Simulation summary

Q: What does DFT (LDA) give for InS3Sb in P3m1 (remark: doubtful)?
A: The harmonic mean of the directional hole effective masses is 0.727 m₀.

Q: What does rMS-RPBEl give for TiMo3S6Te2 in P3m1 (remark: doubtful: it includes the strain energy of another functional's geometry)?
A: The formation enthalpy is -0.67 eV per atom.

Task: estimate the mBEEF result for Cu2Pt in P-3m1.
Answer: average volume per atom 12.7 Å3/atom

Task: estimate the optB88-vdW result for N4RuTi2Zr in P-6m2 (at 9 GPa).
Answer: near-Fermi-level density of states (DOS, window half-width ≈ 0.2 eV) 0.657 states/eV per atom

Task: estimate the DFT-r2SCAN result for BiK4Na2Sb in P-6m2 (-1.2% uniaxial strain parallel to [1-100]).
Answer: average volume per atom 38.2 Å3/atom

Task: estimate the DFT-r2SCAN result for tetragonal chromium monoboride (at 15 GPa).
Answer: near-Fermi-level density of states (DOS, window half-width ≈ 0.2 eV) 0.462 states/eV per atom

Task: estimate the DFT-HSE06 result for Br6KV in F-43m.
Answer: average volume per atom 35.6 Å3/atom

Q: What does DFT-r2SCAN give for Fe3HfP2Ti in R3m?
A: The average volume per atom is 12.6 Å3/atom.

Q: What does r2SCAN+D3(BJ) give for HfS6TaZr in P3m1 (at 0.5 GPa)?
A: The calculated bandgap energy is 0.00 eV.

Q: What does WC give for Al3VZr2 in R-3m (non-spin-polarized) (remark: doubtful: it includes the strain energy of another functional's geometry)?
A: The relative energy vs. FM start is 0.31 meV per V atom.

Q: What does GAM give for AlBr6Ti in R-3?
A: The magnetic moment per atom is 0.12 μB per atom.

Q: What does DFT-HSE06 give for Pb3S2Se4Sn3 in P-3m1?
A: The formation enthalpy is -0.47 eV per atom.

Q: What does DFT-HSE06 give for B3Nb5Ti in R3 (same cell size and shape as TiNb5C3)?
A: The calculated bandgap energy is 0.00 eV.

Task: estimate the DFT-r2SCAN result for Ga4La3 in Immm.
Answer: formation enthalpy -0.75 eV per atom

Q: What does MACE-MPA-0 (machine-learned potential) give for NpRu2Si2 in I4/mmm?
A: The formation enthalpy is -0.60 eV per atom.

Task: estimate the DFT-HSE06 result for ZnSiP2 (zinc silicon phosphide) in Pna2_1 (+0.75% uniaxial strain parallel to [100]).
Answer: average volume per atom 19.1 Å3/atom

Q: What does DFT-PBEsol give for NiScTi in P-62m?
A: The near-Fermi-level density of states (DOS, window half-width ≈ 0.2 eV) is 0.738 states/eV per atom.

Task: estimate the PBEsol+DMFT result for BiPd5Zn in P4/mmm.
Answer: maximum dynamically screened moment of a d shell in the paramagnetic state 0.010 Bohr magnetons, instantaneous d-shell moment (maximum over sites) 0.606 Bohr magnetons and QP mass enhancement 1.024

Task: estimate the r2SCAN+D3(BJ) result for Se in R-3m (at 4 GPa).
Answer: average volume per atom 23.3 Å3/atom
Experimentally, Se (P21/c) at ambient pressure has a volume of 28.47 Å³/atom (173 K, diffraction).

Task: estimate the PET-OMAD-S (machine-learned potential) result for Ag6Au2P in Immm.
Answer: bulk modulus 122 GPa

Task: estimate the DFT-HSE06 result for Pb7Se8Sn in Fm-3m (under biaxial strain of -1% in the (001) plane).
Answer: theoretical density 7.995 g cm⁻³, average nearest-neighbour interatomic distance 3.037 Å, minimum distance from Se to its nearest neighbors 3.013 Å, longest Se–X distance (X = first-shell neighbor) 3.114 Å and strain along the (001) plane normal 0.203 %

Task: estimate the DFT-HSE06 result for Cu6S4Se3TeV2 in Cm (+1% biaxial strain in (001), no Poisson relaxation).
Answer: calculated E_g^dir 1.810 eV

Q: What does DFT-r2SCAN give for AlCoFe in P6_3/mmc?
A: The magnetic moment per atom is 1.28 μB per atom.

Task: estimate the DFT-HSE06 result for Cl6CsIrNi in P312 (remark: doubtful: it includes the strain energy of another functional's geometry).
Answer: formation enthalpy -1.20 eV per atom

Task: estimate the DFT-r2SCAN result for 3R-copper indium oxide (shear strain of +1.5% between the [1-100] and [11-20] directions).
Answer: m_e* 0.51 m₀

Task: estimate the r2SCAN+rVV10 result for MoS2 (molybdenum disulfide) in P6_3mc.
Answer: theoretical density 4.976 g cm⁻³, average nearest-neighbour interatomic distance 2.419 Å, a-axis lattice constant 3.207 Å, cell parameter along the c axis 11.99 Å and mean Mo-site bond distance (CN = 6) 2.419 Å
In the lab, MoS2 (molybdenite, P63/mmc) shows a density of 4.998 g/cm³ (299 K).

Q: What does DFT-PBEsol give for Cs2InSb in P2_1/m (+1% uniaxial deformation along [010], cell otherwise fixed) (remark: doubtful: the gap is so narrow that the bands may be inverted)?
A: The harmonic mean of the directional hole effective masses is 0.924 m₀.

Q: What does PET-OMat-S (machine-learned potential) give for Al4CoNiRu2 in P4mm?
A: The isotropic shear modulus μ (Hill approximation) is 95.56 GPa, the Hill-averaged Young's modulus is 242.7 GPa, the c11 is 257.5 GPa, the c12 is 135.5 GPa, the c13 is 125.3 GPa and the c33 is 297.2 GPa.

Q: What does DFT-PBEsol give for GaMnPtRu in R3m?
A: The formation enthalpy is -0.33 eV per atom.

Task: estimate the rev-vdW-DF2 result for Cu2Sn2Te3 in P21/c (at 4 GPa).
Answer: average volume per atom 23.3 Å3/atom

Task: estimate the DFT-r2SCAN result for AuNi7Sn8 in P-3m1.
Answer: average volume per atom 17.7 Å3/atom

Q: What does DFT-PBEsol give for Bi2PbSn in I-42d?
A: The near-Fermi-level density of states (DOS, window half-width ≈ 0.2 eV) is 0.698 states/eV per atom.